Simulation summary

HSE06@PBE run on Pb2SSe (R-3m) finished: calculated band gap = 0.6 eV; vs experiment: PbS0.5Se0.5 (alloy, Fm-3m): band gap = 0.33 eV (300 K)
PBEsol run on Th3Tl5 (Cmcm) finished: volume = 28 Å³/atom
r²SCAN+D3(BJ)-ATM+SOC run on CuAlCl4 (P2/m) (remark: doubtful: it includes the strain energy of another functional's geometry) finished: energy of formation = -1.3 eV/atom
r2SCAN run on TiSiO4 (titanium orthosilicate) (Pmma) (remark: doubtful) finished: hole mass (harmonic mean over directions) = 1.338 m_e
PBEsol run on 2H delafossite copper aluminum dioxide, at 5 GPa finished: static permittivity = 10; vs experiment: CuAlO2 (R-3m) at ambient pressure: static permittivity = 5.5 (single crystal, along c, polarized infrared reflectance)
optB88-vdW run on Cs2PtBr3F3 (Fmm2) finished: calculated band gap = 1.1 eV
PBEsol run on RbRe2O6 (Fd-3m) finished: net moment = 0.2 μB/atom
GFN1-xTB (tight binding) run on GeSi4 (R-3m), +0.75% uniaxial strain along [1-100] finished: calculated smallest direct gap = 1.152 eV
PBEsol run on YLuO3 (R3c), +1.5% uniaxial strain along [11-20], other dimensions held (remark: doubtful) finished: hole mass (harmonic mean over directions) = 1.670 m_e, energy relative to the unstrained cell = 2.697 meV/atom
SevenNet-0 (machine-learned potential) run on IrSi (iridium monosilicide) (Pm-3m) finished: volume = 13 Å³/atom; vs experiment: IrSi (Pnma): volume = 13.99 Å³/atom (diffraction)
GFN1-xTB (tight binding) run on GeSi4C4Sn (P3m1), at 6 GPa finished: calculated band gap = 0.0 eV
MACE-MPA-0 (machine-learned potential) run on Pb2ZrHfO6 (R3m) finished: elastic constant C44 = 46.85 GPa, Poisson's ratio (Hill average) = 0.303, longitudinal speed of sound in a polycrystal = 4.841 km/s, transverse speed of sound in a polycrystal = 2.575 km/s, elastic Debye temperature = 347.4 K
SevenNet-l3i5 (machine-learned potential) run on Ge2HfZrO6 (P4/mmm) (remark: without LO-TO splitting) finished: top optical phonon = 794 cm-1
PBE run on Sc5InN6 (P2/m), +2% uniaxial strain along [010], other dimensions held finished: hole mass (harmonic mean over directions) = 0.435 m_e, energy relative to the unstrained cell = 5.552 meV/atom, uniaxial stress, positive in tension = 7.436 GPa
PBE run on CaF2-type nickel disilicide, -0.75% biaxial strain in the (001) plane finished: lowest optical phonon at the zone centre (negative if imaginary) = 297.8 cm⁻¹
r²SCAN+SOC run on YRu2P2 (I4/mmm), +2% uniaxial strain along [001] finished: volume = 16 Å³/atom
MACE-MPA-0+D3(BJ) (machine-learned potential) run on cubic disilver oxide, -1.6% biaxial strain in the (110) plane finished: energy relative to the unstrained cell = -0.017 meV/atom, mean in-plane stress, positive in tension = 0.013 GPa
PBEsol run on ReMn5Pt2 (Amm2), -1.6% uniaxial strain along [001] finished: volume = 12 Å³/atom
PBEsol run on Hf4Zn3 (P6/mmm), on the lattice of Hf4Al3 finished: mean distance to the nearest neighbour = 2.759 Å, mean distance from the Zn site to its 12 nearest neighbours = 2.909 Å
r²SCAN+rVV10 run on W3MoS4Se4 (Pm), +1.5% uniaxial strain along [010] finished: hole mass (harmonic mean over directions) = 0.716 m_e
SevenNet-0 (machine-learned potential) run on Ga2AlN3 (P3m1) finished: volume = 11 Å³/atom
PBE run on monoclinic disodium carbonate, +1% biaxial strain in the (010) plane finished: mean electron mass = 0.61 m_e
LDA run on V2S3Se, atomically thin sheet (remark: doubtful) finished: work function = 5.4 eV
MACE-MPA-0 (machine-learned potential) run on TiZr3O8 (P2/m) finished: volume = 13 Å³/atom